| formula | space group | case | method | computed band gap [eV] | expt. |
|---|---|---|---|---|---|
| CaMgC$_{4}$ | Cm, monoclinic | - | HSE06@PBE | 3.4 | - |
| NaYS$_{2}$ | R$\bar{3}$m, rhombohedral | - | PBE0@PBE | 4.1 | NaYS2 (R-3m): optical gap = 4.01 eV (at room temperature, from photoluminescence excitation spectra, on an Eu-doped single crystal) |
| zinc-blende CdTe | F-43m | (110) surface, 18.4 Å film | HSE06@PBE | 1.8 | bulk CdTe (F-43m): band gap = 1.5 eV (bulk) |
| Sb$_{2}$Se$_{2}$Te | R3m, rhombohedral | 2D form, 3-layer slab | HSE06 | 0.2 | - |
| ordered W$_{0.75}$Mo$_{0.25}$(010) surface | Immm, orthorhombic | t$_{film}$ = 6.7 Å | PBE | 0.0 | - |
| Te | P3$_{1}$21, trigonal | - | PBE | 0.3 | band gap = 0.33 eV (298 K) |
| FeBr$_{3}$ | R$\bar{3}$, rhombohedral | 2D form, 2-layer slab | HSE06 | 2.1 | - |
| TiPtSi$_{2}$(010) surface | Pmc2$_{1}$, orthorhombic | t$_{film}$ = 14.0 Å | PBE | 0.0 | - |